1. calcium mercury selenide Ca2HgSe3 (P-3m1, trigonal): hybrid DFT (HSE06) theoretical direct gap Eg^dir 2.26 eV
2. rhodium tungsten oxide Rh2WO6 (P-31m, trigonal): hybrid DFT (HSE06) theoretical direct gap Eg^dir 1.37 eV
3. cubic ZnIn2S4 (Fd-3m): hybrid DFT (HSE06) theoretical direct gap Eg^dir 2.56 eV [observed: ZnIn2S4 (hexagonal, P63mc): band gap 2.4 eV (powder, UV-vis diffuse reflectance)]
4. lithium calcium silicide Li2CaSi (Fm-3m, cubic): hybrid DFT (HSE06) theoretical direct gap Eg^dir 0.37 eV
5. samarium actinium beryllium oxide SmAc3Be4O10 (P1, triclinic): hybrid DFT (HSE06) (remark: 4f levels left out) theoretical direct gap Eg^dir 5.87 eV, theoretical band-gap energy (incl. SOC) 5.82 eV
6. barium bismuth oxide BaBi2O4 (C2/m, monoclinic): r2SCAN+rVV10 theoretical direct gap Eg^dir 3.07 eV
7. Cu3AsO3 (R3c, rhombohedral), no spin: r2SCAN+U theoretical direct gap Eg^dir 2.21 eV
8. CdZn2WN4 (Pmn21): hybrid DFT (HSE06) theoretical direct gap Eg^dir 3.43 eV
9. terbium iron oxide Tb4Fe2O9 (P21/c, monoclinic): hybrid DFT (HSE06) (remark: 4f levels left out) theoretical direct gap Eg^dir 4.12 eV
10. DyInI3Br (P21/c, monoclinic): hybrid DFT (HSE06) (remark: 4f levels left out) theoretical direct gap Eg^dir 3.39 eV, theoretical band-gap energy (incl. SOC) 3.28 eV
11. Ag3PbGe4P6 (Fmm2, orthorhombic): hybrid DFT (HSE06) theoretical direct gap Eg^dir 0.96 eV
12. SiSeS (P21/c, monoclinic): hybrid DFT (HSE06) theoretical direct gap Eg^dir 3.58 eV
13. TiP2Se6 (R3, rhombohedral): hybrid DFT (HSE06) theoretical direct gap Eg^dir 2.00 eV
14. KNaHCl (R3m, rhombohedral): hybrid DFT (HSE06) theoretical direct gap Eg^dir 5.13 eV
15. ordered GeSe0.5S0.5 (Pmc21, orthorhombic): hybrid DFT (HSE06) theoretical direct gap Eg^dir 1.70 eV [observed: GeSe0.5S0.5 (alloy, Pnma): smallest direct gap 1.38 eV (polarised absorption and photoreflectance)]
16. lithium silver vanadium sulfide LiAg2VS4 (Pmn21, orthorhombic): hybrid DFT (HSE06) theoretical direct gap Eg^dir 1.91 eV
17. CaTiTa3V2Co2Ru4Sb7 (P1): hybrid DFT (HSE06) theoretical direct gap Eg^dir 0.48 eV
18. ordered GaSb0.5P0.5 (I-42d, tetragonal): hybrid DFT (HSE06) theoretical direct gap Eg^dir 1.61 eV
19. mercury indium selenide (I-42m, tetragonal): r2SCAN+rVV10 theoretical direct gap Eg^dir 0.91 eV [observed: HgIn2Se4 (I-4): band gap 1.58 eV (experimental column of Table 2)]
20. zinc bismuth antimonide ZnBiSb (P41212, tetragonal): hybrid DFT (HSE06) theoretical direct gap Eg^dir 1.10 eV
21. Be2Si2C3 (R3m, rhombohedral): hybrid DFT (HSE06) theoretical direct gap Eg^dir 4.57 eV, crystal density 2.91 g/cc, energy relative to the most stable decomposition products 137 meV per atom
22. HgCdAsBr (P2/m): hybrid DFT (HSE06) theoretical direct gap Eg^dir 1.86 eV
23. (BF3)(CF4)2(ClO2F) (P1): r2SCAN+rVV10 theoretical direct gap Eg^dir 4.77 eV
24. delafossite YCuO2 (R-3m): hybrid DFT (HSE06) theoretical direct gap Eg^dir 4.02 eV
25. sodium cuprate(III) (Pnnm, orthorhombic): r2SCAN+U theoretical direct gap Eg^dir 1.89 eV
26. CuMgHg2GaTe5 (C2221): hybrid DFT (HSE06) theoretical direct gap Eg^dir 0.94 eV
27. Er2SiO4Se (Pbcm, orthorhombic): hybrid DFT (HSE06) (remark: 4f levels left out) theoretical direct gap Eg^dir 3.72 eV
28. MgCdCl4 (P2/m): HSE06+D3 theoretical direct gap Eg^dir 5.37 eV, crystal density 3.35 g/cc, energy relative to the most stable decomposition products 11 meV per atom
29. indium tin selenide InSnSe3 (R-3, rhombohedral): hybrid DFT (HSE06) theoretical direct gap Eg^dir 1.32 eV
30. WMoTe2Se2 (P-6m2): hybrid DFT (HSE06) theoretical direct gap Eg^dir 1.11 eV
31. Ga4SnO7 (Pmn21): hybrid DFT (HSE06) theoretical direct gap Eg^dir 4.21 eV, crystal density 4.72 g/cc, energy relative to the most stable decomposition products 70 meV per atom
32. ordered Ga0.75Al1.25O3 (P1, triclinic): hybrid DFT (HSE06) theoretical direct gap Eg^dir 5.57 eV, energy relative to the most stable decomposition products 7 meV per atom